When the (100) surface of Cd5S4Se (space group I-4) (13.9 Å film) is calculated with HISS+SOC (remark: doubtful: it includes the strain energy of another functional's geometry), the surface energy is 0.82 J/m2.
We ran DFT-r2SCAN on AgB2Cu4Pd11 (space group P4/mmm) (middle pair) and found that its shortest distance between the two Ag atoms is 3.749 Å.
We ran DFT-r2SCAN on a Li_{Pb} center in CdPbSe4Zn2 (space group I-4) (substitution level 1/4) (remark: doubtful) and found that its net spin moment of the cell is 0.111 μB and its largest spin moment on one atom is 0.065 μB.
We ran PET-MAD-S 1.6+D3(BJ) (machine-learned potential) on a Zn_{Ga} center (next to 4 As) in Al4As5Ga2Sb (space group R3) (substitution level 1/8) and found that its substitution energy is 0.44 eV.
We ran DFT-r2SCAN on a neutral V_{Ga} center in AuBa3Ga (space group Fmmm) (supercell of 30 atoms) and found that its mean outward shift of the defect site's first shell of neighbours is -0.016 Å and its largest shift of a host atom is 0.149 Å.
We ran DFT-r2SCAN on the (001) face of Pd3V2 (space group Cmcm) (4.3 Å thick film) and found that its surface energy is 1.74 J/m2.
When BiMnPd6 (space group P4/mmm) is calculated with DFT-PBEsol, the net moment is 0.59 μB/atom.
When the (010) face of zinc selenide (space group Pmmn) (18.4 Å thick film) is calculated with DFT-HSE06, the theoretical band gap is 2.52 eV. In experiments on bulk ZnSe (phase not stated), the band gap is 2.82 eV (direct (Γ), extrapolated to 0 K).
When a Pd_{Cu} center in delafossite cuprous aluminate (space group R-3m) (substitution level 1/16) is calculated with r2SCAN+rVV10 (remark: doubtful: it includes the strain energy of another functional's geometry), the substitution energy is 0.69 eV.
We ran DFT-HSE06 on a (10-10) film of GaF3 (about 7 Å thick, with H for the outermost F) and found that its ionization energy is 9.90 eV.
We ran PET-MAD-S 1.6 (machine-learned potential) on Al2LaY (space group P4/mmm) and found that its bulk modulus is 52 GPa.
We ran DFT-r2SCAN on the (100) face of Ca2MgSe3 (space group Immm) (8.1 Å thick film) and found that its surface energy is 0.83 J/m2.
We ran r2SCAN+rVV10 on the (11-20) surface of Ta2Nb2CN (space group P3m1) (6.2 Å film) and found that its theoretical band gap is 0.00 eV.
When a Se_{Ge} center in post-perovskite magnesium metagermanate (space group Cmcm) (substitution level 1/6) is calculated with DD-RSH-CAM, the theoretical widest gap near the Fermi level is 5.205 eV and the theoretical gap between filled and empty levels is 5.205 eV. Experimentally, undoped MgGeO3 (Pbca) has an optical gap of 5.68 eV (polycrystal, 295 K, diffuse reflectance).
When LaPtNi4 (space group Cmmm) is calculated with DFT-r2SCAN, the volume is 14.9 Å³/atom.
We ran DFT-HSE06 on Al2Ga2NP3 (space group R3m) and found that its volume is 17.7 Å³/atom.
When a sheet of AgHS (space group Aem2) (4 layers) is calculated with rVV10, the electron affinity is 3.65 eV.
When Al4Co4Rh2Ru2TaTi3 (space group Fmm2) is calculated with DFT-r2SCAN (remark: doubtful: it includes the strain energy of another functional's geometry), the energy of formation is -0.72 eV/atom.
We ran rSCAN on Ti3NbCo8Al4 (space group Pm-3m) and found that its net moment is 0.31 μB/atom.
When a Pt_{Pd} center in CoO2Pd delafossite (14.3% Pt-doped) is calculated with DFT-PBEsol, the density of states within about 0.4 eV of the Fermi level is 0.308 states/eV per atom.
When a (110)-oriented film of CrNbRuTa (around 11 angstroms thick, outermost chromium swapped out for vanadium) is calculated with DFT-r2SCAN, the density of states within about 0.2 eV of the Fermi level is 0.678 states/eV per atom, the spin polarisation near the Fermi level is -3.00 % and the largest spin moment on one atom is 1.685 μB.
When a Si_{Ga} center in GaTi3Zn2 (space group C2/m) (substitution level 1/6) is calculated with DFT-HSE06, the substitution energy is -0.41 eV.
We ran HISS on the (110) surface of Sn3GeSe4 (space group P2/c) (10.5 Å film) and found that its theoretical smallest direct gap is 1.047 eV.
We ran MACE-MPA-0 (machine-learned potential) on Au2BaS2Se2Si (space group P21212) and found that its volume is 27.6 Å³/atom.